We ran RPBE on L12 PdFe<sub>3</sub> (space group Pm-3m) (at 3 GPa, starting from the P4/mmm structure) and found that its DOS within ~0.2 eV of E<sub>F</sub> is 1.070 states/eV per atom, its average Fermi velocity is 2.870 10⁵ m/s, its spin polarisation in the vicinity of the Fermi level is -75.40 %, its maximum site-projected spin moment is 2.715 μB and its ΔH relative to Pm-3m is 0.00 meV/atom.
We ran DFT-LDA on NiTe<sub>2</sub> (nickel ditelluride) (space group P6<sub>3</sub>/mmc) and found that its DOS within ~0.2 eV of E<sub>F</sub> is 0.516 states/eV per atom.
We ran SevenNet-0 (machine-learned potential) on ThSbTe (space group P4/nmm) (+2% isotropic strain within the (100) plane) and found that its atomic volume is 30.6 A^3/atom.
When GeSb2Te4 (space group I-4m2) is calculated with GGA-PBEsol, the ρ<sub>calc</sub> is 6.431 g/cm3, the average nearest-neighbor distance ⟨d<sub>NN</sub>⟩ is 2.961 Å, the lattice parameter a is 6.003 Å, the unit-cell edge length c is 11.85 Å and the average first-shell bond length around the Te site is 2.997 Å. Experimentally, GeSb2Te4 (stable, layered, R-3m) has a density of 6.467 g/cm³ (calculated from lattice parameters).
We ran rSCAN on BiSnSbSe<sub>4</sub> (space group R3m) (remark: doubtful: it includes the strain energy of another functional's geometry) and found that its formation energy per atom is -0.35 eV atom⁻¹.
We ran DFT-LDA on Ni<sub>2</sub>HfCaC<sub>2</sub> (space group P-4m2) (-2% isotropic strain within the (001) plane) and found that its atomic volume is 13.2 A^3/atom.
When TiAlO3 (space group R3c, #161) is calculated with MACE-MPA-0 (machine-learned potential), the Hill-averaged shear modulus G<sub>H</sub> is 81.16 GPa, the polycrystalline Young's modulus (Hill) is 214.1 GPa, the c<sub>11</sub> is 355.0 GPa, the c<sub>12</sub> is 187.1 GPa, the c<sub>13</sub> is 118.8 GPa and the c<sub>33</sub> is 260.8 GPa.
We ran GGA-PBEsol on ReMoS4 (space group P-3m1) and found that its DOS within ~0.4 eV of E<sub>F</sub> is 0.452 states/eV per atom.
We ran PET-OMAD-S (machine-learned potential) on Cu2O (space group Pn-3m) and found that its lowest ω<sub>opt</sub>(Γ) (< 0 if imaginary) is 36.38 cm⁻¹.
When AlGaInSb<sub>3</sub> (space group P3m1) is calculated with optB88-vdW, the formation energy per atom is -0.17 eV atom⁻¹.
We ran LAK on MnTiO<sub>4</sub> (space group Cmmm) (remark: doubtful) and found that its conduction-band effective mass is 0.38 m₀.
When GeHf5N8 (space group Pm) is calculated with GGA-PBE, the bulk modulus B is 121 GPa.
When Al<sub>4</sub>Se<sub>3</sub>S (space group P3m1) (+0.8% isotropic strain within the (0001) plane) is calculated with r2SCAN+rVV10, the reciprocal of the direction-averaged inverse hole effective mass is 0.532 m₀.
We ran HSE06@PBE on a freestanding sheet of PtSe<sub>2</sub> (platinum(IV) selenide) and found that its computed min. direct gap is 2.018 eV.
When AlN (aluminium nitride) (+1.5% [11-20] uniaxial strain, lateral dimensions fixed) is calculated with HSE06@PBE, the computed electronic band gap is 5.35 eV. Measurements on unstrained AlN (adamantine, P63mc) find a band gap of 6.2 eV (300 K).
When TlNa2 (space group P6/mmm) is calculated with GGA-PBEsol, the c-axis resistivity scaling figure of merit (ρ<sub>0λ</sub>) is 7.730 10⁻¹⁶ Ω m², the Poisson's ratio ν<sub>H</sub> in the Hill approximation is 0.310, the isotropic aggregate V<sub>P</sub> is 2.263 km/s, the isotropic aggregate V<sub>S</sub> is 1.187 km/s and the elastic Debye temperature θ<sub>D</sub> is 130.8 K.
When AlCu<sub>6</sub>Ge (space group Pmm2) is calculated with PW91, the DOS within ~0.2 eV of E<sub>F</sub> is 0.278 states/eV per atom.
When cubic perovskite YAlO3 (space group Pm-3m) is calculated with GGA-PBE, the lattice parameter a is 3.717 Å, the ρ<sub>calc</sub> is 5.298 g/cm3 and the average nearest-neighbor distance ⟨d<sub>NN</sub>⟩ is 2.013 Å. Experimentally, YAlO3 (perovskite, Pnma) has a density of 5.37 g/cm³ (single crystal).
When Heusler SnCo<sub>2</sub>Ti is calculated with DFT-LDA (remark: doubtful: the average over energy may be far from the value at the Fermi level itself, and can even change the other way), the spin polarisation in the vicinity of the Fermi level is -2.52 %.
We ran GFN1-xTB (tight binding) on rock-salt AgCl (space group Fm-3m) (+0.8% biaxial strain in the (111) plane) and found that its strain energy is 0.132 meV/atom and its average in-plane stress (σ<sub>xx</sub> + σ<sub>yy</sub>)/2 (tensile > 0) is 0.117 GPa.
We ran SCAN on TiZr<sub>3</sub>Se<sub>8</sub> (space group Pmm2) and found that its computed electronic band gap is 0.63 eV.
When Pb<sub>2</sub>Ag<sub>5</sub>Li (space group Pm) is calculated with GGA-PBE, the computed electronic band gap is 0.00 eV.
When NiFeB<sub>2</sub> (space group Amm2) (+0.5% isotropic strain within the (001) plane) is calculated with GGA-PBEsol, the lattice parameter a is 3.005 Å, the unit-cell edge length b is 2.870 Å, the unit-cell edge length c is 7.245 Å, the ρ<sub>calc</sub> is 7.238 g/cm3, the average nearest-neighbor distance ⟨d<sub>NN</sub>⟩ is 1.950 Å and the minimum distance from Fe to its nearest neighbors is 2.083 Å.
When AlPt (space group R-3m) is calculated with GGA-PBEsol, the lattice parameter a is 2.895 Å, the unit-cell edge length c is 12.12 Å, the ρ<sub>calc</sub> is 12.57 g/cm3 and the average nearest-neighbor distance ⟨d<sub>NN</sub>⟩ is 2.622 Å. In the lab, AlPt (P213) shows a density of 12.8 g/cm³ (X-ray).
When TeO<sub>2</sub> (tellurium(IV) oxide) (space group P4<sub>3</sub>2<sub>1</sub>2) is calculated with GGA-PBE, the lowest ω<sub>opt</sub>(Γ) (< 0 if imaginary) is 57.75 cm⁻¹.
We ran GFN1-xTB (tight binding) on SiGe (space group Pm) and found that its atomic volume is 23.1 A^3/atom.
We ran PET-OMAD-S (machine-learned potential) on NaKCl<sub>2</sub> (space group R-3m) and found that its formation energy per atom is -1.90 eV atom⁻¹.
We ran r2SCAN meta-GGA on MoWSe<sub>4</sub> (space group P-6m2) ((0001)-plane biaxial strain: +1.5%, cell clamped out of plane) and found that its computed min. direct gap is 1.284 eV. When unstrained MoWSe4 (alloy, P63/mmc) is measured, the smallest direct gap is 1.56 eV (optical absorption at room temperature).
We ran MACE-MPA-0+D3(BJ) (machine-learned potential) on BiSbSe<sub>3</sub> (space group R3m) and found that its bulk modulus B is 36 GPa.
When zinc-blende silver(I) bromide is calculated with PBEsol+D3(BJ), the computed electronic band gap is 0.83 eV. As measured, AgBr (Fm-3m) has a band gap of 2.68 eV (indirect).
We ran GFN1-xTB (tight binding) on hcp elemental silver and found that its lowest ω<sub>opt</sub>(Γ) (< 0 if imaginary) is 63.77 cm⁻¹.
When GeZnO<sub>2</sub> (space group Pmn2<sub>1</sub>) is calculated with r2SCAN meta-GGA (remark: doubtful: it includes the strain energy of another functional's geometry), the formation energy per atom is -1.27 eV atom⁻¹.